First-principles data

## B1 beryllia
AFQMC results
B$_{0}$: 259 GPa
measured: BeO (P63mc): bulk modulus = 224.4 GPa

## Zn$_{3}$Cd$_{3}$Se$_{2}$Te$_{4}$ (space group Cm, no. 8)
MACE-MPA-0 (machine-learned potential) results
B$_{0}$: 41 GPa

## IrLiCs$_{2}$Br$_{6}$ (space group P$\bar{3}$m1, no. 164)
PET-OMat-S (machine-learned potential) results
B$_{0}$: 8 GPa

## RbMgTlF4 (space group I4mm)
SevenNet-l3i5 (machine-learned potential) results
B$_{0}$: 32 GPa

## AlGa$_{2}$InSb$_{4}$ (space group C2/m, no. 12)
PBEsol results
B$_{0}$: 60 GPa

## TiZr$_{3}$O (space group Pm$\bar{3}$m, no. 221)
HISS results
B$_{0}$: 147 GPa

## In$_{2}$Ti$_{6}$N (space group P4/mmm, no. 123)
MACE-MPA-0 (machine-learned potential) results
B$_{0}$: 110 GPa

## Zn$_{4}$W$_{2}$Ti$_{5}$Zr (space group I4/mmm, no. 139)
PBEsol results
B$_{0}$: 139 GPa

## Sn$_{2}$CuAuPd (space group P3m1, no. 156)
PET-OMat-S (machine-learned potential) results
B$_{0}$: 88 GPa

## MnCo2InGa2 (space group I4/mmm)
SevenNet-l3i5 (machine-learned potential) results
B$_{0}$: 99 GPa

## Ni$_{3}$Hf$_{5}$ (space group P4/mmm, no. 123)
PET-OMat-S (machine-learned potential) results
B$_{0}$: 130 GPa

## α-BiB3O6 (space group C2)
PET-OMAD-S (machine-learned potential) results
B$_{0}$: 51 GPa
measured: bulk modulus = 38 GPa (high-pressure powder XRD)

## In$_{3}$BP$_{4}$ (space group R3m, no. 160)
PET-MAD-S 1.6 (machine-learned potential) results
B$_{0}$: 76 GPa

## TiSeTe (space group F$\bar{4}$3m, no. 216)
r²SCAN results
B$_{0}$: 39 GPa

## CuAg$_{2}$Mo (space group I4/mmm, no. 139)
PBEsol results
B$_{0}$: 170 GPa

## α-silver gallium oxide (space group R$\bar{3}$m, no. 166)
PBEsol results
B$_{0}$: 156 GPa
measured: bulk modulus = 172 GPa (delafossite, powder, high-pressure X-ray diffraction)

## ZrHf2Ru (space group P4mm)
PET-OMAD-S (machine-learned potential) results
B$_{0}$: 119 GPa

## YKTe$_{2}$ (space group P$\bar{3}$m1, no. 164)
SG4 results
B$_{0}$: 29 GPa

## Au$_{2}$MoTa (space group Cmmm, no. 65)
PBEsol results
B$_{0}$: 230 GPa

## Ca2SrO3 (space group P-3m1)
PBEsol results
B$_{0}$: 107 GPa

## Rb$_{5}$BrI$_{4}$ (space group I4/mmm, no. 139)
PET-MAD-S 1.6 (machine-learned potential) results
B$_{0}$: 11 GPa

## GaInS$_{2}$ (space group Pmn2$_{1}$, no. 31)
LDA results
B$_{0}$: 44 GPa

## RhPd2Sn (space group P4/mmm)
MACE-MPA-0 (machine-learned potential) results
B$_{0}$: 152 GPa

## Ca$_{2}$Pb$_{2}$IBr$_{7}$ (space group Cm, no. 8)
rVV10 results
B$_{0}$: 17 GPa